DFT results

Pd4AuSn [C2/m], +1.5% uniaxial strain along [001], other dimensions held; HSEsol; calculated band gap: 0.0 eV
BiAuOTe [Cmme, No. 67]; DFT-HSE06; calculated band gap: 0.5 eV
ilmenite-type nickel titanium oxide, under uniaxial strain of +4.5% in the [1-100] direction, other dimensions fixed; DFT-HSE06 (remark: not the ground state; without LO-TO splitting); highest zone-center phonon frequency: 689 cm-1; vs measured: unstrained NiTiO3 (R-3): highest zone-centre phonon = 705 cm⁻¹ (powder, Raman spectroscopy)
RaSe (radium selenide) [Fm-3m, No. 225], in the RaTe lattice; DFT-r2SCAN (remark: without LO-TO splitting); highest zone-center phonon frequency: 54 cm-1
TiTaInC [P63mc]; LAK; density of states within about 0.2 eV of the Fermi level: 0.337 states/eV per atom
RuOsSe4 [P21/c, No. 14]; DFT-PBEsol; volume: 17 Å³/atom
Sn4Sr2Sb3As [Cm, No. 8]; DFT-PBEsol (remark: without LO-TO splitting); highest zone-center phonon frequency: 162 cm-1
InNaRb2F6 [I4/m, No. 87]; TASK; calculated smallest direct gap: 8.418 eV
PbRhZrLi [F-43m, No. 216]; DFT-PBEsol; volume: 17 Å³/atom
ZnCuPdSc [F-43m, No. 216]; DFT-HSE06; lowest optical phonon at the zone centre (negative if imaginary): 99.31 cm⁻¹
Mn3Co [Pm-3m]; DFT-r2SCAN (remark: doubtful); calculated band gap: 0.0 eV
Ca2Sr6N4Se [R3m, No. 160], (0001) in-plane biaxial strain of +1.6%; r2SCAN+D4; volume: 27 Å³/atom
SnCdAu2SeSTe2 [Cm, No. 8]; DFT-HSE06 (remark: doubtful: it includes the strain energy of another functional's geometry); formation energy: -0.2 eV/atom
SrLa2S2F4 [I4/mmm], -1% biaxial strain in the (001) plane; DFT-PBEsol; volume: 17 Å³/atom
Zn5CdMgSe7 [R3m, No. 160]; DFT-r2SCAN (remark: without LO-TO splitting); highest zone-center phonon frequency: 329 cm-1
AlPd [Pm-3m, No. 221], in the PdCu lattice; sX-LDA; density of states within about 0.2 eV of the Fermi level: 0.229 states/eV per atom; mean Fermi velocity: 14.19 10⁵ m/s
Au4SrCa [C2/m, No. 12]; DFT-HSE06; volume: 25 Å³/atom
Bi2CeLi3 [P-3m1, No. 164]; DFT (LDA); formation energy: -0.7 eV/atom
ZnAg2SiS2Se2 [C2, No. 5]; DFT (LDA) (remark: doubtful: it includes the strain energy of another functional's geometry); formation energy: -0.4 eV/atom
Ba3SiS5 [I4/mcm, No. 140]; DFT-PBEsol; bulk modulus: 45 GPa
NbTa4CN4 [P3m1, No. 156]; DFT-r2SCAN; lattice constant a: 2.960 Å; lattice constant c: 14.38 Å; density: 13.46 g/cm³; mean distance to the nearest neighbour: 2.218 Å
PtTaS3Se [P3m1, No. 156]; DFT (LDA); formation energy: -0.5 eV/atom
In2AlPSb2 [P1]; DFT-HSE06; calculated band gap: 1.0 eV
ZrHfS4 [P2/m, No. 10]; r2SCAN+D3(BJ); volume: 22 Å³/atom
ZnSc2Mg [P4mm, No. 99]; WC; formation energy: -0.1 eV/atom
Be2FrBO3F2 [R32, No. 155], (0001) in-plane biaxial strain of +1%; DFT-PBEsol; energy relative to the unstrained cell: 1.862 meV/atom; mean in-plane stress, positive in tension: 2.108 GPa
orthorhombic tridymite (silicon dioxide) [C2221, No. 20], uniaxial strain ∥ [100]: +1.6%; HSE06+BSE; binding energy of the lowest direct exciton: 1.352 eV; refractive index at 589 nm with excitons: 1.519; vs measured: unstrained SiO2 (tridymite): refractive index = 1.47 (at 589 nm); unstrained SiO2 (α-quartz, P3121): exciton binding energy = 0.6 eV (single crystal, approximate, absorption edge minus first exciton peak)
V2MoRh [Fm-3m]; DFT-HSE06; lowest optical phonon at the zone centre (negative if imaginary): 128.3 cm⁻¹
Al3Ga2InSb6 [P3m1, No. 156], (11-20) in-plane biaxial strain of +1%; DFT-r2SCAN; lowest optical phonon at the zone centre (negative if imaginary): 29.36 cm⁻¹
NbTa2N3 [Amm2, No. 38]; DFT-PBEsol; bulk modulus: 355 GPa
Cs2TiCl6 (cesium titanium(IV) chloride) [P-3m1, No. 164]; RS-DDH; calculated smallest direct gap: 4.832 eV
ZrHfBa2N4 [I-4, No. 82]; DFT (LDA) (remark: doubtful: it includes the strain energy of another functional's geometry); formation energy: -1.6 eV/atom